In5S5Cl (P21/m): calculated and measured properties

### Volume
| source | value | notes |
|---|---|---|
| r2SCAN+rVV10 | 23.8 Å³/atom | calculated |
| PET-MAD-S 1.6 (machine-learned potential) | 24.29 Å³/atom | calculated |
| r2SCAN meta-GGA | 24.42 Å³/atom | calculated |
| GGA-PBE | 25.18 Å³/atom | calculated |
| expt. | 23.65 Å³/atom | diffraction |